First-principles data

Crystal	Space group	Case	Theory	Remark	Result	measured
Na9Ag3Sb4O16	P2	-	HISS	-	hole mass (harmonic mean over directions) 1.920 m_e	-
TiCoAl2	R-3m, No. 166	-	PET-OMat-S (machine-learned potential)	-	lowest optical phonon at the zone centre (negative if imaginary) 90.46 cm⁻¹	-
TiRuRhZn(110)	F-43m, No. 216	6.4 Å film	r²SCAN	-	density of states within about 0.2 eV of the Fermi level 0.557 states/eV per atom	-
La2Ir(10-10)	P-3m1, No. 164	10.9 Å film	MGGAC	-	density of states within about 0.2 eV of the Fermi level 0.986 states/eV per atom	-
AlGaS2Se	Cc, No. 9	-	r²SCAN-L	-	energy of formation -0.9 eV/atom	-
ordered TaTi3Si2.5Ge1.5	Pm, No. 6	Mo atom occupying a Ta lattice site (next to 3 Ge, 5 Si, 2 Ta and 2 Ti), 1 in 4	vdW-DF-cx	doubtful: it includes the strain energy of another functional's geometry	substitution energy 0.4 eV	-
CaYAuAg	F-43m	(110) surface, 7.6 Å film	r²SCAN	-	work function 3.1 eV	-
BaAg2Zn2	Fmmm, No. 69	-	r²SCAN	-	volume 23 Å³/atom	-
Sc2Au3In(10-10)	P-3m1, No. 164	8.2 Å film	r²SCAN	-	surface energy 1.2 J/m2	-
WSTe	-	In atom occupying a W lattice site (6-fold site) in a sheet, 1 in 12	PBEsol	doubtful	net spin moment of the cell 0.498 μB; largest spin moment on one atom 0.078 μB	-
HfPdCu(110)	P4/mmm, No. 123	4.7 Å film	r²SCAN	-	mean distance to the nearest neighbour 2.608 Å; distance between the film's outermost nuclei 2.414 Å; shortest distance between two atoms 2.596 Å	-
FrBrCl3	P1, No. 1	I atom occupying a Cl lattice site (site 5 of 6), 1 in 18	PET-MAD-S 1.6 (machine-learned potential)	-	substitution energy 0.6 eV	-
MoFe4	I4/m	neutral Mo vacancy, 25-atom cell	r²SCAN	doubtful	density of states within about 0.4 eV of the Fermi level 0.635 states/eV per atom; spin polarisation near the Fermi level -15.62 %; net spin moment of the cell 45.68 μB; largest spin moment on one atom 2.632 μB	-
CaVF4	I41md, No. 109	Br atom occupying a F lattice site (next to 1 Ca and 2 V), 1 in 16	r²SCAN	-	net spin moment of the cell 12 μB; largest spin moment on one atom 2.448 μB	-
AlB2-type yttrium diboride	P6/mmm, No. 191	-	MS1	-	density of states within about 0.4 eV of the Fermi level 0.305 states/eV per atom	-
Sn4GeTe5	C2/m	-	r²SCAN	-	lattice constant a 7.699 Å; lattice constant b 4.445 Å; lattice constant c 18.37 Å	-
B4P3As	P3m1, No. 156	neutral antisite P on the B sublattice (site 1 of 4), 32-atom cell	PBEsol	-	computed gap between filled and empty levels 0.000 eV	-
SrMn2F6(010)	C2/m, No. 12	8.1 Å film	PBEsol+DMFT	not the ground state	largest lasting moment of a d shell in the paramagnet 4.922 μB; largest instantaneous moment of a d shell 4.930 μB	-
ordered Ga0.25Al0.75P0.25As0.75	Amm2, No. 38	-	WC	-	computed widest gap near the Fermi level 1.202 eV; computed gap between filled and empty levels 1.202 eV	-
copper germanium sulfide	Cmc21, No. 36	-	DD-r²SCANH	-	computed widest gap near the Fermi level 1.336 eV; computed gap between filled and empty levels 1.336 eV	Cu2GeS3 (Cc): band gap 1.59 eV (exciton photoluminescence)
SrGaAlSe4	P4/nbm, No. 125	-	PET-OMat-S (machine-learned potential)	-	elastic constant C44 15.36 GPa; Poisson's ratio (Hill average) 0.246; longitudinal speed of sound in a polycrystal 3.324 km/s; transverse speed of sound in a polycrystal 1.930 km/s; elastic Debye temperature 210.6 K	-
ordered CdS0.75Te0.125Se0.125	Pm, No. 6	-	Stillinger-Weber (force field)	-	shear modulus (Hill average) 35.94 GPa; Young's modulus (Hill average) 89.31 GPa; highest zone-centre vibration of the computed cell 371.6 cm⁻¹; energy of mixing from Cd4S3Te and Cd4S3Se in the R3m structure 1.427 meV/atom; Poisson's ratio (Hill average) 0.242; longitudinal speed of sound in a polycrystal 4.535 km/s	-
Ba3AlSb2SO8	P-1, No. 2	close pair	HSE06	-	density of states within about 0.4 eV of the Fermi level 0.081 states/eV per atom	-
Hf2NbAg	P4/mmm	(110) surface, 4.8 Å film	PBEsol	-	surface energy 1.9 J/m2	-